{"compound": "tantalum(IV) sulfide", "space_group": "R-3m", "method": "r2SCAN+D3(BJ)", "volume [Å³ per atom]": 19.6, "experiment": "TaS2 (Fmm2): volume 35.06 Å³/atom (diffraction)"}
{"compound": "Ni2SSe", "space_group": "P3m1", "system": "substitutional B on the S site (B_S), on 1 of 9 sublattice sites", "method": "MACE-MPA-0 (machine-learned potential)", "substitution energy [eV]": 0.84}